C20H8S2 (P21/c) by r2SCAN+D3(BJ) -> cell length a 9.614 Å, cell parameter along the c axis 17.06 Å, volumetric mass density 1.648 g/cm³, mean nearest-neighbor separation 1.251 Å, conventional unit cell angle β 116.1 °, shortest H–X distance (X in the first shell) 1.082 Å [measured: a = 9.659, b = 4.373 Å (single crystal, 173 K, single-crystal X-ray diffraction, on the paper's own axes)]
VSn2PtTe8 (P-3m1) by DFT-LDA (remark: doubtful: it includes the strain energy of another functional's geometry) -> enthalpy of formation -0.17 eV per atom
W2Pb2S5Se3 (P3m1), pressurized to 0.5 GPa by rev-vdW-DF2 (remark: doubtful: this method may have relaxed the cell to another structure than the given one) -> density of electronic states g(E) within roughly 0.4 eV on either side of the Fermi level 0.553 states/eV per atom
C8H6Se2 (P2_1/c) by rVV10 -> calculated direct band gap 2.329 eV